rhombohedral VTaTiC₂ (R3m) / PBE / density of states within about 0.2 eV of the Fermi energy 0.413 states/eV per atom
cubic Ga₂Au (Fm-3m) / PBEsol / bulk modulus K 87 GPa
antifluorite Mg2Sn (Fm-3m) / PBEsol / average volume per atom 26 Å3/atom; vs experiment: volume 25.73 Å³/atom (diffraction)
tetragonal TiWC (I-4m2) / r2SCAN / minimum optical phonon frequency ω_min at the Γ point (imaginary modes negative) 115.0 cm^-1
rutile tin(IV) oxide, -1% axial strain in the [001] direction / PBEsol / unit-cell edge length a 4.791 angstrom / unit cell dimension c 3.184 angstrom / ρ_calc 6.848 g cm⁻³ / mean nearest-neighbour (NN) spacing 2.065 angstrom / shortest center-to-vertex distance in the O coordination polyhedron 2.065 angstrom / distance from O to its farthest first-shell neighbor 2.072 angstrom; vs experiment: unstrained SnO2 (P42/mnm): a = 4.74 Å; unstrained SnO2 (tetragonal, P42/mnm): density 7 g/cm³
trigonal GaCaSiH (P3m1) / PET-MAD-S 1.6 (machine-learned potential) / ΔH_f -0.5 eV atom⁻¹
hcp Hf (P63/mmc) / PBE / stiffness matrix element C13 68.31 GPa / stiffness matrix element C33 197.7 GPa / stiffness matrix element C44 54.07 GPa / Poisson's ratio (Voigt–Reuss–Hill average) 0.280 / longitudinal sound speed in the polycrystalline material 3.746 km s⁻¹ / isotropic aggregate V_S 2.071 km s⁻¹; vs experiment: C13 65.8 GPa (hcp, single crystal, 73 K, contains 4.1 mass% Zr), C33 196.9 GPa (α, hcp, single crystal, 298 K, adiabatic), C44 55.7 GPa (single crystal, 300 K), Poisson's ratio 0.28 (polycrystal average from elastic constants), longitudinal speed of sound 3671 m/s, or 3.671 km/s (hcp, 293 K), transverse speed of sound 2000 m/s (hcp)
cubic AgTlY₂ (Fm-3m) / LAK / density of states within about 0.4 eV of the Fermi energy 0.697 states/eV per atom
antifluorite dipotassium monosulfide, +2% axial strain in the [111] direction / PBEsol / unit-cell edge length a 7.364 angstrom / ρ_calc 1.835 g cm⁻³ / mean nearest-neighbour (NN) spacing 3.176 angstrom / shortest center-to-vertex distance in the K coordination polyhedron 3.176 angstrom / distance from K to its farthest first-shell neighbor 3.227 angstrom / average lateral strain -0.596 %; vs experiment: unstrained K2S (C1 (antifluorite), Fm-3m): density 1.805 g/cm³; unstrained K2S (fluorite, Fm-3m): a = 7.39 Å (X-ray diffraction)
GaAlP2 (P-4m2) / PBEsol / ρ_calc 3.245 g cm⁻³ / mean nearest-neighbour (NN) spacing 2.362 angstrom / unit-cell edge length a 3.859 angstrom / unit cell dimension c 5.452 angstrom / mean P-site bond distance (CN = 4) 2.362 angstrom
cubic Sn₅Si₃ (P-43m) / PBEsol / G_H 31.51 GPa / isotropic Young's modulus in the Voigt–Reuss–Hill (VRH) scheme 79.34 GPa / ω_max(Γ) of the simulation cell 325.4 cm^-1 / ΔH_mix from the Fd-3m end members Sn and Si 132.2 meV atom⁻¹ / Poisson's ratio (Voigt–Reuss–Hill average) 0.259 / H_V (empirical estimate) 4.759 GPa
CaAl2Si2-type Cd₂BaAs₂ / PET-OMAD-S (machine-learned potential) / G_H 25.99 GPa / isotropic Young's modulus in the Voigt–Reuss–Hill (VRH) scheme 65.84 GPa / stiffness matrix element C11 88.88 GPa / stiffness matrix element C12 28.24 GPa / stiffness matrix element C13 28.65 GPa / stiffness matrix element C33 75.33 GPa